Simulation summary

Formula, Space group, Case, experiment, Functional, Remark, Result
TaAg3, P-6m2, -, -, HSE, -, calculated Eg 0.00 eV
NiHgF6, R-3, -, -, LDA+U, -, volume per atom 11.4 Å³/atom
In3AlAs3Sb, R3m, -, -, vdW-DF2, -, G_VRH 20.30 GPa; Young's modulus E in the Hill approximation 51.52 GPa; elastic stiffness constant C11 65.84 GPa; elastic stiffness constant C12 24.63 GPa; elastic stiffness constant C13 19.77 GPa; elastic stiffness constant C33 74.90 GPa
Al2PAs, R3m, +0.75% biaxial strain in the (0001) plane, -, LDA, -, calculated minimum direct band gap 2.023 eV
ScNi, Pm-3m, -, volume = 15.94 Å³/atom (diffraction), r2SCAN-L, -, volume per atom 15.7 Å³/atom
Rb2HgZnF6, Fm-3m, -, -, BEEF-vdW, -, volume per atom 17.6 Å³/atom
MgHgO2, R-3m, -, -, TASK, -, hole eff. mass (directional harmonic avg.) 1.315 m0
LiClF4, I-4, -, -, GGA-PBEsol, -, volume per atom 15.3 Å³/atom
SrPt4Ag, F-43m, -, -, GGA-PBEsol, -, DOS near EF (about ±0.4 eV) 0.563 states/eV per atom; G_VRH 65.06 GPa; Young's modulus E in the Hill approximation 172.2 GPa; elastic stiffness constant C11 231.9 GPa; elastic stiffness constant C12 127.3 GPa; elastic stiffness constant C44 75.29 GPa
YRuGe3, I4mm, -, -, HSE, -, volume per atom 18.8 Å³/atom
NiCu2Al, P4/mmm, -, -, RPA@r2SCAN, -, formation energy from the elements -0.26 eV/atom
Nb8Ag, I4/mmm, -1% equibiaxial strain in (001), -, HSE, -, volume per atom 17.7 Å³/atom
Cs3Au2I, Immm, -, -, PET-OMat-S (machine-learned potential), -, volume per atom 54.9 Å³/atom
Hf2CrN3, Immm, -, -, r2SCAN+rVV10, -, DOS near EF (about ±0.2 eV) 0.243 states/eV per atom; spin polarization P close to the Fermi level -10.79 %; maximum spin magnetic moment on a single atom 2.679 Bohr magnetons
MoN2, P63/mmc, +2.4% uniaxial strain along [11-20], -, GGA-PBEsol, without LO-TO splitting, highest optical phonon frequency at Γ 1131 cm^-1
Fe2Co4NiPtB4, Amm2, -, -, GGA-PBEsol, -, DOS near EF (about ±0.4 eV) 0.912 states/eV per atom; spin polarization P close to the Fermi level -44.54 %; G_VRH 96.15 GPa; Young's modulus E in the Hill approximation 257.8 GPa; Γ-point frequency of the computational cell's topmost phonon branch 561.8 cm^-1; maximum spin magnetic moment on a single atom 2.045 Bohr magnetons
TaPt2SSe5, P3m1, at 2 GPa, -, r2SCAN+D3(BJ), -, volume per atom 20.3 Å³/atom
Zn2SeTe, P3m1, -, -, r²SCAN, -, electron band mass 0.13 m0
Pt9Al2In, P-3m1, -, -, GGA-PBEsol, -, volume per atom 15.0 Å³/atom
Li4CuNBrCl, Imm2, +1% equibiaxial strain in (010), -, GGA-PBEsol, doubtful, static relative permittivity 9.4
TiAlC2, P-6m2, -, -, GGA-PBEsol, -, DOS near EF (about ±0.2 eV) 0.596 states/eV per atom; average band velocity magnitude at EF 3.529 10⁵ m/s; G_VRH 60.20 GPa; Young's modulus E in the Hill approximation 162.6 GPa; intraband plasma frequency ωp (isotropic average) 4.708 eV; Drude plasma frequency for light polarized in the basal plane 3.585 eV
Gd3GaO, Pm-3m, "-3.6% uniaxial strain along [001], other dimensions held", -, HSE, not the ground state, net magnetization 4.49 μB/atom
delafossite LaCuO2, R-3m, -, volume = 18.10 Å³/atom (diffraction), LDA, -, volume per atom 17.5 Å³/atom
Nb4CN, Cmmm, -, -, HSE, -, volume per atom 13.7 Å³/atom